With DFT-LDA, we obtain for CuS (F4̄3m) a volume of 16 A^3/atom. Experiment gives CuS (P63/mmc) a volume of 17.04 Å³/atom (diffraction).
Calculations on C₂NbTi (P4/mmm) (+3% biaxial strain in the (001) plane) with GGA-PBEsol yield a volume of 11 A^3/atom.
With GGA-PBEsol, we obtain for Co3C (Pnma) (-3.6% uniaxial strain along [100]) a volume of 9 A^3/atom.
With GGA-PBE, we obtain for TiCoNiSi6 (P3m1) (at 2.5 GPa) a volume of 14 A^3/atom.
With PET-OMat-S (machine-learned potential), we obtain for AsLi₂O₆Ta (R3) (+2.4% biaxial strain in the (0001) plane) a volume of 10 A^3/atom.
With r²SCAN, we obtain for Bi₄O₄SeTe (Cmmm) a volume of 20 A^3/atom.
Calculations on HS (F4̄3m) with r2SCAN+rVV10 yield a volume of 11 A^3/atom.
With GGA-PBEsol, we obtain for AlFe₂Mn (I4/mmm) (+1.5% biaxial strain in the (100) plane) a volume of 11 A^3/atom.
Calculations on ordered TiSe₀.₅S₀.₅ (Pmm2) (+2.4% biaxial strain in the (010) plane) with GFN1-xTB (tight binding) yield a volume of 18 A^3/atom.
Calculations on 15R-SZn with PBE+D4 yield a volume of 20 A^3/atom. When SZn (R3m) is measured, the volume is 19.85 Å³/atom (15-layer polytype, diffraction).
With PET-MAD-S 1.6 (machine-learned potential), we obtain for O₆ThTi₂ (C2/c) (-1% uniaxial strain along [010]) a volume of 12 A^3/atom. When unstrained O6ThTi2 (C2/c) is measured, the volume is 12.11 Å³/atom (diffraction).
With GGA-PBE, we obtain for spinel ZnIn2O4 (Fd-3m) (+1.2% uniaxial strain along [001]) a volume of 13 A^3/atom.
With DFT-LDA, we obtain for hexagonal BiNa₃ (P6₃/mmc) a volume of 29 A^3/atom.
With EAM (force field), we obtain for Co₃Fe₂Ni₂Pd (Pmm2) a volume of 12 A^3/atom.
With MACE-MPA-0 (machine-learned potential), we obtain for GaLuSn (Imma) a volume of 24 A^3/atom.
Calculations on Ga₂InN₃ (Cm) (+2% biaxial strain in the (100) plane) with GGA-PBE yield a volume of 13 A^3/atom.
Calculations on AsBiSr₃ (Pm3̄m) (at 4.5 GPa) with GGA-PBEsol yield a volume of 35 A^3/atom.
Calculations on alpha-Fe with r²SCAN yield a volume of 12 A^3/atom. Experimentally, Fe (Im-3m) has a volume of 11.76 Å³/atom (298 K, diffraction).
Calculations on AlAsBN (R3m) with GGA-PBE yield a volume of 13 A^3/atom.
With MACE-MPA-0 (machine-learned potential), we obtain for C₂Mn₆SnZn (P4/mmm) (+2.4% uniaxial strain along [100]) a volume of 12 A^3/atom.
With GFN1-xTB (tight binding), we obtain for beta-GaN (at 4 GPa) a volume of 12 A^3/atom. Measurements on GaN (P63mc) at ambient pressure find a volume of 11.52 Å³/atom (diffraction).
With PET-OMat-S (machine-learned potential), we obtain for HfO₈Si₂W (Imm2) (-1% biaxial strain in the (001) plane) a volume of 10 A^3/atom.
With GGA-PBEsol, we obtain for InGaAsSb (Pmm2) (-2.4% biaxial strain in the (100) plane) a volume of 28 A^3/atom.
With WC, we obtain for Na (Im3̄m) a volume of 37 A^3/atom. Experimentally, it has a volume of 37.98 Å³/atom (78 K, diffraction).